Crystal  Space group  Theory  Remark  Result  observed
delafossite silver aluminum oxide  R-3m  SevenNet-0 (machine-learned potential)  -  c44 15.09 GPa; νH 0.345  -
InScYN3  Imm2  GW (G0W0 from PBE)  -  computed E_gap 2.02 eV  -
Ir3RuO8  R-3  rSCAN  doubtful  density of electronic states g(E) within roughly 0.4 eV on either side of the Fermi level 0.597 states/eV per atom  -
rock-salt caesium fluoride  -  LDA  -  cell volume per atom 24.4 Å³/atom  volume 27.11 Å³/atom (diffraction)